DFT results

double perovskite Ba2CdWO6 was studied in DFT-r2SCAN, where its cell length a equals 8.363 Å. Within DFT-r2SCAN, a substitutional Ni impurity at the Cr site (next to 8 Cr) in Cr5 V3 [Im-3m, cubic] (substitution level 1/20) is found to have a cell length a of 5.752 Å, an average bond length at the dopant site (8 nearest neighbors) of 2.520 Å and a lattice volume change on a per-atom basis of -0.176 %. Al16 Ni15 Rh1 [Fm-3m, cubic] was studied in DFT-r2SCAN, where its cell length a equals 11.49 Å. Within DFT-r2SCAN, a substitutional Sb impurity at the Zr site (6-fold site) in Zr3AlC2 MAX phase [P63/mmc, hexagonal] (substitution level 1/18) is found to have a cell length a of 3.340 Å, a c lattice constant of 19.92 Å, an average bond length at the dopant site (6 nearest neighbors) of 2.416 Å and a lattice volume change on a per-atom basis of 0.192 %. Bi2 Ca1 F8 [I4/mmm, tetragonal] was studied in DFT-HSE06, where its cell length a equals 5.602 Å, its c lattice constant equals 11.16 Å, its crystallographic density D_x equals 5.785 g/cc, its avg. NN distance r_NN equals 2.375 Å and its minimum nearest-neighbour distance equals 2.375 Å. Co1 Cu3 Sc4 [P4/mmm, tetragonal] was studied in DFT-PBEsol, where its cell length a equals 3.159 Å, its c lattice constant equals 12.86 Å, its crystallographic density D_x equals 5.556 g/cc, its avg. NN distance r_NN equals 2.739 Å and its minimum nearest-neighbour distance equals 2.694 Å. A thin (100)-oriented layer of Hf1 In1 Pt1 Rh1 (ca. 8 Å thick) was studied in DFT-PBEsol, where its cell length a equals 4.199 Å, its lattice constant b equals 7.594 Å, its avg. NN distance r_NN equals 2.736 Å and its vertical height h between the lowest and highest atoms equals 6.964 Å. Within DFT-r2SCAN, W substituting for Sc (next to 4 Ga, 3 Pd and 1 Rh) in Sc4RhPdGa2 [R-3m] (1 in 16) is found to have a cell length a of 4.604 Å, a c lattice constant of 23.49 Å, an average bond length at the dopant site (8 nearest neighbors) of 2.753 Å and a lattice volume change on a per-atom basis of -0.332 %. Within r2SCAN+rVV10, ordered In0.5Al0.5S [Pnma, orthorhombic] is found to have a cell length a of 7.889 Å, a lattice constant b of 3.700 Å, a c lattice constant of 13.00 Å, a crystallographic density D_x of 3.604 g/cc, an avg. NN distance r_NN of 2.365 Å and an average nearest-neighbor distance for sulfur atoms of 2.231 Å. YTa2N4 [Cmcm] was studied in DFT-r2SCAN, where its cell length a equals 3.115 Å, its lattice constant b equals 10.16 Å and its c lattice constant equals 10.33 Å. Within DFT-r2SCAN, a freestanding sheet of F12 Mn1 Ta2 is found to have a cell length a of 5.149 Å, a lattice constant b of 5.534 Å and a vertical height h between the lowest and highest atoms of 7.539 Å. Within DFT-r2SCAN, Mg1 Ni1 P1 [P4/nmm, tetragonal] is found to have a cell length a of 3.777 Å and a c lattice constant of 5.877 Å. A substitutional Bi impurity at the Si site in AlB2-type yttrium disilicide (substitution level 1/16) was studied in DFT-r2SCAN, where its cell length a equals 4.172 Å, its c lattice constant equals 3.997 Å, its average bond length at the dopant site (3 nearest neighbors) equals 2.697 Å and its lattice volume change on a per-atom basis equals 4.964 %. pentavanadium octasulfide [C2/m, monoclinic] was studied in DFT-PBEsol, where its cell length a equals 11.11 Å, its lattice constant b equals 6.514 Å, its c lattice constant equals 7.740 Å and its conventional unit cell angle β equals 134.0 deg. Measurements on it find b = 6.65 Å (powder X-ray diffraction, on the paper's own axes). Pt1 Rh2 Sc3 [P4/mmm, tetragonal] was studied in DFT-r2SCAN, where its cell length a equals 3.228 Å, its c lattice constant equals 9.757 Å, its crystallographic density D_x equals 8.748 g/cc, its avg. NN distance r_NN equals 2.798 Å and its minimum nearest-neighbour distance equals 2.794 Å. Within DFT-r2SCAN, Ag1 Cu1 La2 [Pmn21, orthorhombic] is found to have a cell length a of 4.801 Å, a lattice constant b of 7.732 Å, a c lattice constant of 5.778 Å, a crystallographic density D_x of 6.955 g/cc, an avg. NN distance r_NN of 2.930 Å and a minimum nearest-neighbour distance of 2.803 Å.